First-principles data

Crystal, Space group, Theory, Result, lab value
Pt₂RhGe, Fmmm, r2SCAN, volume 15 A^3/atom, -
Ca4Bi2O, I4/mmm, G0W0 with spin-orbit coupling, calculated band gap Eg 1.5 eV, -
Sc₄GeS₃, I4/mmm, r2SCAN, "ρph(300 K) along the best-conducting direction (r2SCAN, SOC-corrected where applicable) 21.36 uOhm cm", -
cubic titanium carbide, -, r2SCAN, volume 10 A^3/atom, volume 10.13 Å³/atom (diffraction)
CuZn₂GaTe₄, I4̄2m, "derived from AMSET without the carriers' screening of phonons (r²SCAN's bands fitted to HSE06's, with spin-orbit coupling), and from the phonons' Boltzmann equation (r²SCAN)", peak p-type ZT at 600 K with the lattice thermal conductivity scaled from 300 K 0.186, -
orthorhombic perovskite TbRhO₃, -, r²SCAN+rVV10, formation energy -2.5 eV per atom, -
La₃TiO (111) surface, Pm3̄m, r²SCAN+rVV10, surface energy 1.1 J/m2, -
C40 NbSi2, P6222, PBEsol, electron-phonon-coupling-weighted log-average phonon energy 28.9 meV; clean-limit London penetration depth 68 nm; coherence length ξ of the defect-free superconductor 2625 nm; product λ⟨ω²⟩ of EPC constant and mean square phonon frequency 365 meV², -